DFT results

1. HfSnO4 [Cmmm], +3% biaxial strain in the (001) plane: PBE (remark: without LO-TO splitting) top zone-centre optical mode 688 cm^-1
2. GaAlSb2 [R3m], +1.5% biaxial strain in the (0001) plane: PET-MAD-S 1.6 (machine-learned potential) (remark: without LO-TO splitting) top zone-centre optical mode 315 cm^-1
3. tetragonal CaIn2Se4 [I-4]: PET-MAD-S 1.6+D3(BJ) (machine-learned potential) (remark: without LO-TO splitting) top zone-centre optical mode 230 cm^-1
4. tetragonal NaScFe2O4 [P4/mmm]: PET-OMat-S (machine-learned potential) (remark: without LO-TO splitting) top zone-centre optical mode 625 cm^-1
5. monoclinic Mg10TlIn [C2]: PET-MAD-S 1.6 (machine-learned potential) (remark: without LO-TO splitting) top zone-centre optical mode 255 cm^-1
6. CuSnO2, isolated sheet: PET-OMAD-S (machine-learned potential) (remark: without LO-TO splitting) top zone-centre optical mode 562 cm^-1
7. rhombohedral ordered AlAs0.6Sb0.4 [R3m]: MACE-MPA-0+D3(BJ) (machine-learned potential) (remark: without LO-TO splitting) top zone-centre optical mode 361 cm^-1
8. rhombohedral In2NBr [R3m]: PET-OMAD-S+D3(BJ) (machine-learned potential) (remark: without LO-TO splitting) top zone-centre optical mode 539 cm^-1
9. orthorhombic Na2NiO2 [Immm]: PBEsol (remark: without LO-TO splitting) top zone-centre optical mode 596 cm^-1
10. rhombohedral Mg2SnSiO6 [R3], [0001] axis strained by +3.6%, remaining dimensions unchanged: PBE (remark: without LO-TO splitting) top zone-centre optical mode 651 cm^-1
11. monoclinic ordered Zr0.125Ti0.875N [C2/m]: GFN1-xTB (tight binding) (remark: without LO-TO splitting) top zone-centre optical mode 491 cm^-1
12. tetragonal ordered AlAs0.5Sb0.5 [P-4m2]: PBEsol (remark: without LO-TO splitting) top zone-centre optical mode 355 cm^-1
13. tetragonal ordered Si0.5Ge0.25Sn0.25 [P-4m2], +2.4% (001) biaxial strain: GFN1-xTB (tight binding) (remark: without LO-TO splitting) top zone-centre optical mode 345 cm^-1
14. trigonal Cs4BiVCl12 [P-3m1]: MACE-MPA-0 (machine-learned potential) (remark: without LO-TO splitting) top zone-centre optical mode 335 cm^-1
15. calcite-type zinc carbonate: PBEsol (remark: without LO-TO splitting) top zone-centre optical mode 1401 cm^-1; vs experimental value: highest zone-centre phonon 1408 cm⁻¹ (powder, Raman)
16. MnP-type PdSi [Pnma]: PET-OMat-S (machine-learned potential) (remark: without LO-TO splitting) top zone-centre optical mode 359 cm^-1